First-principles data

KLaTi2O6 (space group Amm2) by vdW-DF-cx -> calculated largest E$_{g}$ near the Fermi energy 1.898 eV, calculated E$_{LUMO}$ − E$_{HOMO}$ 1.898 eV
Tl$_{4}$V$_{2}$O$_{7}$ (space group P$\bar{3}$m1, #164), (10$\bar{1}$0) surface plane, 15.8 Å slab by HSE03 -> calculated minimum direct band gap 3.361 eV
InGaSeTe (space group Cm) by DFT-r2SCAN (remark: doubtful: it includes the strain energy of another functional's geometry) -> formation energy -0.52 eV per atom
Cr$_{2}$VO$_{4}$ (space group Fd$\bar{3}$m, #227), neutral vanadium monovacancy ($\mathrm{v_{V}}$), 28 atoms per supercell by DFT-r2SCAN -> density of electronic states g(E) within roughly 0.4 eV on either side of the Fermi level 0.156 states/eV per atom, spin polarization ratio near the Fermi energy 90.66 %, net spin magnetisation per cell 31 μB, maximum site-projected spin moment 3.020 μB
ZrSnS$_{4}$ (space group P2/m, #10), 2D sheet, 2 layers thick by DFT-PBE -> IP 6.57 eV
Ti$_{2}$Ga (space group P6$_{3}$/mmc, #194), (10$\bar{1}$0) surface plane, 11.6 Å slab by DFT-PBEsol -> density of electronic states g(E) within roughly 0.2 eV on either side of the Fermi level 1.483 states/eV per atom
Al$_{5}$GaN$_{4}$AsP (space group P3, #143) by DFT-PBEsol -> harmonic average of the effective mass of holes over crystal directions 0.531 mₑ, Voigt–Reuss–Hill shear modulus 70.90 GPa, VRH-averaged elastic modulus E 180.7 GPa, ω$_{max}$(Γ) of the simulation cell 721.3 cm-1, mixing energy relative to Al$_{5}$GaN$_{4}$As$_{2}$ and Al$_{5}$GaN$_{4}$P$_{2}$ in the P31m structure -0.420 meV atom⁻¹, ν$_{VRH}$ 0.274
WReCo$_{2}$P$_{2}$ (space group Pmn2$_{1}$, #31), (100) surface plane, 7.6 Å slab by DFT-PBEsol (remark: doubtful: the average over energy may be far from the value at the Fermi level itself, and can even change the other way) -> density of electronic states g(E) within roughly 0.2 eV on either side of the Fermi level 0.942 states/eV per atom
WSTe (space group Cm, #8), 2D sheet, 2 layers thick by r²SCAN+D3(BJ)-ATM -> calculated minimum direct band gap 1.120 eV
CuPt-ordered GaAs$_{0.5}$Sb$_{0.5}$ (space group R3m, #160), (11$\bar{2}$0) surface plane, 6.4 Å slab by SevenNet-l3i5 (machine-learned potential) -> surface formation energy 0.46 J/m²
ordered Hg$_{0.4}$Zn$_{0.6}$Se$_{0.2}$Te$_{0.8}$ (space group Imm2, #44), (010) surface plane, 8.7 Å slab by DFT (LDA) -> calculated E$_{gap}$ 0.78 eV
SiCO$_{4}$ (space group Cc, #9), (010) surface plane, 7.8 Å slab by DFT-PBE -> surface formation energy -0.15 J/m²
ordered Mg$_{0.25}$Cd$_{0.25}$Zn$_{0.25}$Hg$_{0.25}$Te (space group Aem2, #39) by r²SCANh (remark: doubtful: it includes the strain energy of another functional's geometry) -> mixing energy relative to MgCdHg$_{2}$Te$_{4}$ and MgCdZn$_{2}$Te$_{4}$ in the Pmm2 structure -2.226 meV atom⁻¹
Sr$_{2}$Pt$_{2}$Cd (space group Immm, #71), (100) surface plane, 6.8 Å slab by DFT-r2SCAN -> density of electronic states g(E) within roughly 0.2 eV on either side of the Fermi level 0.335 states/eV per atom
theta-TaN (space group P$\bar{6}$m2, #187), (11$\bar{2}$0) surface plane, 8.8 Å slab by DFT (LDA) (remark: doubtful: it includes the strain energy of another functional's geometry) -> surface formation energy 3.88 J/m²
wurtzite ZnO, (10$\bar{1}$0) surface plane, 8.5 Å slab by PBE0@PBE -> IP 7.77 eV [experimental value: ionisation energy 8 eV ((10-10) face)]
PtPdSi$_{2}$ (space group Pmc2$_{1}$, #26) by vdW-DF (remark: doubtful: it includes the strain energy of another functional's geometry) -> formation energy -0.39 eV per atom
ordered Hf$_{0.4}$Zr$_{0.6}$S$_{2}$ (space group C2/m, #12), 2D sheet, 2 layers thick by r²SCAN+D3(BJ) -> calculated minimum direct band gap 1.517 eV
GdPd$_{2}$P$_{2}$ (space group I4/mmm, #139), (100) surface plane, 8.2 Å slab by DFT-r2SCAN -> workfunction 4.08 eV
rock-salt ScC, neutral scandium monovacancy (VSc), 54-site supercell, μ_Sc at the Sc-rich limit by DFT-PBEsol -> defect formation energy 7.89 eV
InGaAlAs$_{3}$ (space group Imm2, #44) by DFT-PBEsol -> electron band mass 0.04 mₑ
MgZn$_{5}$S$_{3}$Te$_{3}$ (space group Pm, #6), lithium at the zinc position (LiZn) (site 2 of 5), 1 of 10 replaced by DFT-r2SCAN -> calculated largest E$_{g}$ near the Fermi energy 1.227 eV, calculated E$_{LUMO}$ − E$_{HOMO}$ 0.000 eV
ordered Cd$_{0.5}$Hg$_{0.5}$S (space group P3m1, #156) by DFT-PBE -> mean atomic volume 26.5 Å³/atom
CsCl-type LiPd (space group Pm-3m) by revPBE -> mean atomic volume 13.9 Å³/atom [experimental value: volume 13.31 Å³/atom (diffraction)]